{"formula": "GaS", "sg": "P-6m2", "case": "sheet, 1 layer", "xc": "LDA", "mean electron effective mass [electron masses]": 0.55}
{"formula": "Ba2YInSe5", "sg": "Cmc2_1", "xc": "PET-MAD-S 1.6 (machine-learned potential)", "volume [Å³ per atom]": 30.4, "measured": "volume = 29.37 Å³/atom (153 K, diffraction)"}
{"formula": "Na2TaNbO6", "sg": "Fm-3m", "xc": "MACE-MPA-0 (machine-learned potential)", "shear modulus (Hill average) [GPa]": 99.45, "Young's modulus (Hill average) [GPa]": 252.5, "elastic constant C11 [GPa]": 393.9, "elastic constant C12 [GPa]": 76.89, "elastic constant C44 [GPa]": 72.13, "highest zone-centre vibration of the computed cell [cm⁻¹]": 931.5}
{"formula": "FeMoAs2", "sg": "Pmn21", "xc": "r2SCAN", "net magnetic moment [μB per atom]": 0.56}
{"formula": "Co2Pd(11-20) surface", "sg": "P-3m1", "case": "5.1 Å film", "xc": "PBEsol", "net magnetic moment [μB per atom]": 1.30}
{"formula": "Al3V3N8", "sg": "Pm", "case": "neutral N vacancy (site 5 of 8), 28-atom cell", "xc": "LDA", "remark": "doubtful: the moment doesn't fit the electron count, so bands are partly filled on this k-mesh", "calculated widest gap near the Fermi level [eV]": 0.565, "calculated gap between filled and empty levels [eV]": 0.000}
{"formula": "LiGaS2(100) surface", "sg": "Pmn2_1", "case": "13.3 Å film", "xc": "PBEsol", "mean distance to the nearest neighbour [Å]": 2.257, "distance between the film's outermost nuclei [Å]": 12.18, "shortest distance between two atoms [Å]": 2.143}
{"formula": "AgCuSn(001) surface", "sg": "I4/mmm", "case": "12.8 Å film", "xc": "PBEsol", "work function [eV]": 4.38}
{"formula": "Heusler VMn2Al(110) surface", "sg": "Fm-3m", "case": "6.2 Å film", "xc": "PBE", "remark": "doubtful", "work function [eV]": 4.83}
{"formula": "TiNiSi4", "sg": "R-3m", "xc": "PBEsol", "density of states within about 0.2 eV of the Fermi level [states/eV per atom]": 0.343}
{"formula": "Na3OCl", "sg": "Pm-3m", "case": "neutral Cl vacancy, 40-atom cell, from the pure elements", "xc": "vdW-DF-C09", "remark": "doubtful: it includes the strain energy of another functional's geometry", "formation energy [eV]": 5.04}
{"formula": "SrB6", "sg": "Pm-3m", "xc": "PBEsol", "formation energy [eV per atom]": -0.44, "measured": "formation enthalpy = -50.4 kcal/mol (298 K)"}